Computed values

Ba2CaS3 (space group Immm) was studied in HSE06, where its calculated energy band gap equals 3.11 eV.
Within MS-B86bl, rhombohedral hafnium zinc nitride Hf2ZnN (space group #166) (+1.2% biaxial strain in the (0001) plane) is found to have a density of electronic states g(E) within roughly 0.2 eV on either side of the Fermi level of 0.379 states/eV per atom, a strain energy of 3.505 meV/atom and a direction-averaged in-plane stress σip (positive for tension) of 3.211 GPa.
tetragonal intermetallic MgHf2Au3 (space group #123) (at 5 GPa) was studied in PBEsol, where its density of electronic states g(E) within roughly 0.2 eV on either side of the Fermi level equals 0.714 states/eV per atom.
orthorhombic intermetallic W6MoRh (space group #65) was studied in PBEsol, where its density of electronic states g(E) within roughly 0.2 eV on either side of the Fermi level equals 0.901 states/eV per atom, its isotropic shear modulus μ (Hill approximation) equals 123.7 GPa, its isotropic Young's modulus in the Voigt–Reuss–Hill (VRH) scheme equals 327.4 GPa, its Poisson's ratio νH in the Hill approximation equals 0.324, its polycrystalline P-wave velocity equals 5.205 km s⁻¹ and its transverse wave speed cT in a polycrystalline solid equals 2.655 km s⁻¹.
orthorhombic Zr4CN3 (space group #47) was studied in TM, where its calculated energy band gap equals 0.00 eV.
Within DD-r2SCANH, KHI2 (space group I4/mcm) (+1.5% biaxial strain in the (001) plane) is found to have a calculated energy band gap of 6.01 eV.
Lu3InS (space group Pm-3m) (on the lattice of Sc3InS) was studied in HSE06, where its density of electronic states g(E) within roughly 0.2 eV on either side of the Fermi level equals 0.312 states/eV per atom.
Within PBE0, rhombohedral BaCa2SeO6 (space group #148) (-2% biaxial strain in the (0001) plane) is found to have a calculated energy band gap of 5.59 eV.
Within r2SCAN, hexagonal intermetallic Zr6CoIn2 (space group #189) is found to have a formation enthalpy of -0.31 eV per atom.
Within mBJ, rhombohedral ordered In0.2Ga0.2Al0.6N (space group #160) (-1.5% biaxial strain in the (0001) plane) is found to have a calculated smallest direct gap of 2.007 eV.
rhombohedral RbGaC2O6 (space group #148) was studied in LDA, where its calculated energy band gap equals 3.95 eV.
rhombohedral Sc2GeTe (space group #160) was studied in r2SCAN, where its basal-plane resistivity scaling figure of merit (ρ0λ) equals 82.12 10⁻¹⁶ Ω m², its ρ × λ parallel to the c axis equals 53.34 10⁻¹⁶ Ω m² and its total energy with respect to the P63/mmc structure equals 93.97 meV/atom.
cubic zirconium niobium carbide ZrNb3C4 (space group #221) was studied in PBEsol, where its room-temperature resistivity equals 20.3 micro-ohm cm.
wurtzite InAs (space group #186) was studied in r2SCAN (remark: without LO-TO splitting), where its top zone-centre optical mode equals 212 cm⁻¹. When InAs (P63mc) is measured, the highest zone-centre phonon is 217.2 cm⁻¹ (nanostructure, 78 K, Raman scattering).
tetragonal intermetallic TiPtZn (space group #99) was studied in PBEsol+DMFT, where its maximum long-time d-shell magnetic moment in the paramagnetic phase equals 0.409 Bohr magnetons, its maximum instantaneous local moment of a d shell equals 1.699 Bohr magnetons and its effective mass enhancement equals 1.319.
Within OFR2, Ti2W5 (space group R-3m) is found to have a volume per atom of 15.7 Å3/atom.